First-principles data

Q: What does r²SCAN+rVV10 give for IrTe<sub>3</sub> (011) (space group P2<sub>1</sub>/c, monoclinic)?
A: The surface formation energy is 0.6 J/m^2.

Task: estimate the HSE06 result for AsP<sub>3</sub>Pb<sub>4</sub> (space group P-3, trigonal).
Answer: theoretical band gap E<sub>g</sub> 0.9 eV

Q: What does r2SCAN give for La3CI6 (space group P-1)?
A: The crystal density is 4.79 g/cm3, the energy relative to competing phases is 30 meV per atom and the cohesion energy is 4.26 eV per atom.

Q: What does r²SCAN, from the optical spectrum give for Si<sub>5</sub>Y<sub>3</sub> (space group P-62m, hexagonal)?
A: The plasma frequency of the conduction electrons is 3.27 eV.

Q: What does r2SCAN give for AgCs<sub>2</sub>Rb (space group P2<sub>1</sub>/m, monoclinic)?
A: The E<sub>form</sub> is 0.0 eV per atom.

Task: estimate the r²SCAN+rVV10 result for N<sub>5</sub>Y<sub>4</sub>Zr (space group I4/m, tetragonal).
Answer: width of the transparency window above the lowest plasmon 0.79 eV, spectral bandwidth of optical hyperbolicity 0.00 eV, chroma 20, CIE L* 46, color coordinate a* -7 and b* value -19

Task: estimate the r2SCAN result for Cu2GaBSe4 (space group I-4).
Answer: E<sub>form</sub> -0.4 eV per atom

Task: estimate the r2SCAN result for CuO<sub>2</sub>Sc (space group Pna2<sub>1</sub>, orthorhombic).
Answer: volume 13 Å^3/atom
In the lab, CuO2Sc (P63/mmc) shows a volume of 12.79 Å³/atom (300 K, diffraction).